First-principles data

DFT-PBEsol run on hcp yttrium in P6₃/mmc, no. 194, (0001) face, 8.4 Å film finished: surface energy = 1.09 J/m2
DFT-PBEsol run on HfWO₅ in Pmc2₁, no. 26 (remark: doubtful) finished: lattice constant c = 11.45 Å
DFT-PBEsol run on Zr2Sn2S5Se3, sheet finished: lattice constant a = 6.494 Å, lattice constant b = 7.312 Å, mean distance to the nearest neighbour = 2.558 Å, height between the outermost atoms = 3.164 Å, mean distance from Sn to its 6 nearest neighbours = 2.631 Å
DFT (r2SCAN) run on HfZrCN in R3m, no. 160 finished: lattice constant a = 3.260 Å, lattice constant c = 16.00 Å
DFT (r2SCAN) run on iridium, neutral Ir vacancy, 36-atom cell finished: density of states within about 0.4 eV of the Fermi level = 0.954 states/eV per atom
HSE06@PBE run on ottemannite tin sesquisulfide in Pnma, no. 62 finished: computed band gap = 1.03 eV [experiment: band gap = 1.1 eV (single crystal, XPS and inverse photoemission)]
PBEsol+D3 run on In₂PSb in R3m, no. 160 finished: computed gap between filled and empty levels = 0.000 eV
r2SCAN+rVV10 run on ZrTiSi4 in P21/m, (010) surface, 7.3 Å film (remark: doubtful: it includes the strain energy of another functional's geometry) finished: surface energy = 1.83 J/m2
WC run on Sc3AlO6 in R3 finished: computed band gap = 4.31 eV
revPBE+D3(BJ) run on In₃Al₂As₂Sb₃ in R3m, no. 160, (112̄0) face, 8.9 Å film finished: computed smallest direct gap = 1.138 eV
BLYP run on AuAg₃ in R3̄m, no. 166, (112̄0) face, 8.6 Å film (remark: doubtful) finished: density of states within about 0.2 eV of the Fermi level = 0.292 states/eV per atom
r2SCAN+D3(BJ) run on Hf₃Zr₂S₃Se₇ in P3m1, no. 156, neutral Zr vacancy defect (site 1 of 2), 45-atom cell, from the pure elements finished: formation energy = 8.36 eV